formula & symmetry & method & bulk modulus B$_0$ [GPa] & lab value \\
\hline
boron subphosphide & R$\bar{3}$m & r²SCAN & 207 & bulk modulus = 192 GPa (rhombohedral, alpha-boron related, powder, 300 K, synchrotron X-ray diffraction in diamond anvil cell) \\
In$_3$SbTe$_6$ & P2$_1$/m & r2SCAN+rVV10 & 25 & - \\
BaCa$_3$Se$_4$ & P6$_3$/mmc & r2SCAN+rVV10 & 49 & - \\
CaHfS3 & Pnma & r²SCAN & 78 & - \\
LaAg$_2$O$_4$ & C2/c & r²SCAN & 134 & - \\
Hf$_3$Pd$_5$ & P4/mmm & r²SCAN & 171 & - \\
Zr$_5$MoRh$_4$ & P4/mmm & r²SCAN & 170 & - \\
VCo$_5$ & Cmmm & r²SCAN & 187 & - \\
Co$_2$Pd$_3$ & R$\bar{3}$m & r²SCAN & 176 & - \\
FeV(PO$_4$)$_2$ & P1 & r2SCAN+U & 146 & - \\
Y3CoPd & P21/m & r²SCAN & 58 & - \\
Cs$_4$ZnO$_3$ & P2$_1$/c & r2SCAN+rVV10 & 28 & - \\